Calculated properties

compound; symmetry; system; experiment; method; calculated E_g^dir [eV]
ordered Mg0.5Hg0.5Se; Pm; +0.5% biaxial strain in the (001) plane; -; HSE06@PBE; 1.337
ordered Mg0.5Zn0.5O; I-42d; -; Mg0.5Zn0.5O (alloy, P63mc): band gap = 4.5 eV (film); DFT-PBE; 1.945
BaI3K; P4/mbm; -; -; DFT-PBE; 3.297
ordered Ga0.625Al0.375Se; P3m1; -2% biaxial strain in the (0001) plane; -; HSE06@PBE; 2.613
GeO8Si2Sn; C2; -; -; GW (G0W0 from PBE); 6.275
O8Si2TiZr; Pm; -; -; B3LYP; 6.361
GaInO3; R-3; +0.5% uniaxial strain along [1-100]; unstrained GaInO3 (β-Ga2O3 type, C2/m): band gap = 3.3 eV (approximate); DFT-PBE; 1.861
ordered Zn0.5Cd0.5Te; P-4m2; +3.6% biaxial strain in the (001) plane; -; DFT (LDA); 0.748
α-quartz O2Si; -; -; O2Si (P42/mnm): optical gap = 8.75 eV (single crystal, 290 K, optical absorption threshold); DFT-HSE06; 7.990
SnGeSe4; I-4; +0.75% biaxial strain in the (001) plane; -; DFT-PBE; 1.418
Rb2KInF6; Fm-3m; +3.6% biaxial strain in the (001) plane; -; DFT-PBEsol; 5.295
ordered In0.8Ga0.2P; R3m; -; In0.8Ga0.2P (alloy, F-43m): band gap = 1.54 eV (single crystal, 300 K, direct, absorption); DFT-HSE06; 1.345